ScAg2 (I4/mmm): theory against experiment

Lattice constant c. In the lab it is 8.992 Å (MoSi2 type). Calculations give 8.978 Å with PBE0, 8.891 Å with MS2, 8.868 Å with SCAN, 8.831 Å with AM05, 8.974 Å with PBE, 8.805 Å with PBEsol, 8.857 Å with r²SCAN+D3, 9.026 Å with B3LYP, 9.223 Å with LAK, 8.924 Å with r2SCAN, 9.044 Å with BLYP, 8.929 Å with HSE06, 8.675 Å with LDA and 8.86 Å with vdW-DF3-opt2.

Lattice constant a. In the lab it is 3.519 Å (MoSi2 type). Calculations give 3.503 Å with PBEsol, 3.534 Å with rev-vdW-DF2, 3.519 Å with r²SCAN+D4, 3.566 Å with PBE, 3.532 Å with r2SCAN, 3.543 Å with PBE0, 3.555 Å with optB88-vdW, 3.506 Å with vdW-DF-cx, 3.6 Å with revPBE, 3.501 Å with AM05, 3.545 Å with HSE06, 3.479 Å with revPBE+D3, 3.463 Å with LDA and 3.505 Å with PBE+D3.

Melting point. In the lab it is 1428 K and 1450 K (polycrystal, DTA on heating). Calculations give 1461 K with PBEsol.